DFT results

- BaPtO3 (Pm-3m): DFT-r2SCAN computed bandgap energy 0.0 eV
- GdIn12Al3F24 (Fmmm): DFT-HSE06 computed bandgap energy 3.5 eV
- TaReO6 (P21): DFT-r2SCAN computed bandgap energy 1.5 eV
- CaIrGe3 (I4mm): DFT-r2SCAN computed bandgap energy 0.0 eV
- Sc2Mo3O12 (Pbcn): DFT-HSE06 computed bandgap energy 5.1 eV
- HgW2Se2S2 (P-3m1): DFT-HSE06 computed bandgap energy 0.7 eV
- spinel MgRh2O4 (Fd-3m): DFT-HSE06 computed bandgap energy 3.1 eV
- MoSe2 (P-6m2): DD-r2SCANH with spin-orbit coupling computed bandgap energy 1.8 eV [experiment: MoSe2 (P-6m2): optical gap 1.57 eV (film, 1 layer, 300 K, micro-photoluminescence)]
- Mg5PtV12O36 (P-1): DFT-HSE06 computed bandgap energy 2.4 eV
- Ba3Ge2Bi3(OH)3 (C2/m): r2SCAN+rVV10 computed bandgap energy 0.1 eV
- Si5O(AsO4)6 (R-3): DD-r2SCANH with spin-orbit coupling computed bandgap energy 8.3 eV
- Lu2TeSIBr (P2_1/m): DFT-HSE06 computed bandgap energy 2.5 eV
- Ba4AgTa3O12 (R-3): DFT-HSE06 computed bandgap energy 3.5 eV
- Bi8Ge3O18 (P1): DFT-HSE06 computed bandgap energy 3.6 eV
- Sr2La2O5 (R-3m): DFT-HSE06 computed bandgap energy 4.9 eV
- PbFe7(SO4)8(OH)7·H2O (P1): r2SCAN+U+rVV10 computed bandgap energy 0.1 eV
- KNaTa2O6 (R3m): DFT-HSE06 computed bandgap energy 3.8 eV
- AlSbTe3 (P-3m1): rev-vdW-DF2 computed bandgap energy 0.1 eV
- AlSbO4 (I4_1md): G0W0 with spin-orbit coupling computed bandgap energy 4.4 eV
- Mg5Zn14AlO(OH)20F19 (P1): DD-RSH-CAM with spin-orbit coupling computed bandgap energy 7.4 eV
- RbSi5P3 (Pmmn): DFT-HSE06 computed bandgap energy 0.9 eV
- Rb2CuAs (Cmcm): r2SCAN+rVV10 computed bandgap energy 1.4 eV
- LaSn2Se2I3 (Cmcm): DFT-HSE06 computed bandgap energy 1.9 eV
- Ag2GaBO4 (Pc): DFT-HSE06 computed bandgap energy 2.2 eV
- Y2Pd (I4/mcm): DFT-r2SCAN computed bandgap energy 0.0 eV
- Sr2Cd2As3 (C2/m): r2SCAN+rVV10 computed bandgap energy 0.5 eV
- Cs2AuI5 (I4mm): DFT-HSE06 computed bandgap energy 1.1 eV
- Sc2CoGa (Fm-3m): DFT-r2SCAN computed bandgap energy 0.0 eV
- Y10Pt5Sn (P4/nbm): DFT-r2SCAN computed bandgap energy 0.0 eV
- Ag2CuPO4 (P1): DFT-r2SCAN computed bandgap energy 0.7 eV
- LiCa6Cu5BiP5 (P-62m): r2SCANh computed bandgap energy 0.7 eV
- CsAgHfSe2S (Pnma): DD-RSH-CAM with spin-orbit coupling computed bandgap energy 1.8 eV